Calculations on HfIn2Al (No. 119) with SevenNet-0 (machine-learned potential) yield a volume of 20.6 A^3/atom.
Calculations on HfIr3 (No. 221) with DFT (PBEsol) yield an incompressibility of 311 GPa. Measurements on it find a bulk modulus of 279 GPa (powder, high-pressure X-ray diffraction).